## Ac3SnC (Pm-3m), (210) surface
r2SCAN+rVV10 results
remark: perhaps lowered by a distortion
surface energy per unit area: 0.90 J/m^2

## alpha-Al2O3 (11-23)
r2SCAN results
surface energy per unit area: 2.16 J/m^2
observed: Al2O3 (R-3c): mean surface energy 1 J/m² (from equilibrium with liquid nickel, sessile drop)

## cubic perovskite BaNbO3 (Pm-3m), face: (1 0 0), rich: Ba
r2SCAN results
γ_(100) (most stable termination, Ba-rich limit): 0.48 J/m^2

## Pt2Hf8N7 (R-3m)
r2SCAN results
formation enthalpy: -1.67 eV/atom

## Ta2Nb2Si2C3 (P6_3/mmc)
r2SCAN results
elastic shear modulus: 121 GPa
E-modulus: 309 GPa

## Pd6AuHg (C2/m)
r2SCAN results
density: 13.59 g/cc
formation energy ΔE_cp relative to the most competing phases: -5 meV/atom
atomization energy per atom: 3.68 eV/atom
DOS at E_F: 0.99 per eV per atom

## TaNb2SnC2 (P6_3/mmc)
r2SCAN results
computed band-gap energy: 0.00 eV

## α-Ga2O3
r2SCAN results
V/N: 9.6 Å³ per atom
observed: Ga2O3 (C2/m): volume 10.44 Å³/atom (273 K, diffraction)

## MgAl2SiO6 (R3), point defect Cl_i
r2SCAN+rVV10, against HSE06's band edges results
depth of the donor charge transition level from the CBM: 4.13 eV
E_A − E_V: 4.07 eV
distance of the deepest charge transition level from the closer band edge: 3.87 eV

## Ti9Cd2Tl2Al2C5 (P-6m2)
r2SCAN+rVV10 results
density: 6.61 g/cc
formation energy ΔE_cp relative to the most competing phases: 18 meV/atom
atomization energy per atom: 5.58 eV/atom
DOS at E_F: 0.34 per eV per atom

## Mg2AsCl (112) (I-42d)
r2SCAN+rVV10 results
surface energy per unit area: 0.49 J/m^2

## Nb2WRe5N12 (Amm2)
r2SCAN results
remark: 48% if the elements aren't told apart
surface area fraction of the dominant form on the equilibrium crystal shape: 33 %